Simulation summary

* (001) C3Ta2Zr surface [#71], 9.6-Å-thick slab: AM05 work function 4.1 eV
* TiMo [Cmmm], (010) surface, 9.2 Å film: DFT-LDA work function 4.9 eV
* PdTa2S3Se3, sheet: GGA-PBE (remark: doubtful) work function 5.3 eV
* CuSe [#129], two-dimensional crystal, layer number N = 1: PBE+D3 work function 5.5 eV
* S2Ta [#166], two-dimensional crystal, layer number N = 1: rev-vdW-DF2 work function 5.2 eV; vs experimental value: S2Ta (P63/mmc): work function 5.6 eV
* TaW2N3 [P-62c], (10-10) surface, 4.3 Å film: GGA-PBE work function 4.0 eV
* (11-20) MoN2Zr surface [#187], 7.5-Å-thick slab: rev-vdW-DF2 work function 3.9 eV
* (111) HgPt3 surface [#221], 11.6-Å-thick slab: optB88-vdW work function 5.1 eV